First-principles data

Within rev-vdW-DF2, a two-dimensional structure of trigonal Sn2GeSe6 [P-31m] (1 layer) is found to have a theoretical band gap Eg of 0.45 eV.
tetragonal Na4MgTe2Cl2 [I4/mmm] was studied in HSE06@PBE, where its theoretical band gap Eg equals 1.45 eV.
Within HSE06, tetragonal ordered BaZr0.5Ti0.5O3 [P4mm] is found to have a theoretical band gap Eg of 3.81 eV. In the lab, BaZr0.5Ti0.5O3 (alloy, Pm-3m) shows a band gap of 3.3 eV (diffuse reflectance).
Within HSE06@PBE, rhombohedral KBrF6 [R-3] is found to have a theoretical band gap Eg of 5.22 eV.
Within HSE06@PBE, rhombohedral Cs2NaGaCl6 [R-3m] is found to have a theoretical band gap Eg of 4.67 eV.
A (100)-oriented surface of monoclinic IrCoSi2 [P2_1] (4.6 Å film) was studied in PBEsol (remark: doubtful: the gap is so narrow that the bands may be crossed or inverted), where its theoretical band gap Eg equals 0.12 eV.
A two-dimensional structure of berndtite (SnS2) [P-3m1] (2 layers) was studied in HSEsol, where its theoretical band gap Eg equals 2.28 eV. Experiment gives SnS2 (P-3m1) a band gap of 2.27 eV (monolayer).
cristobalite-type BAsO4 was studied in HSE06@PBE, where its theoretical band gap Eg equals 6.50 eV.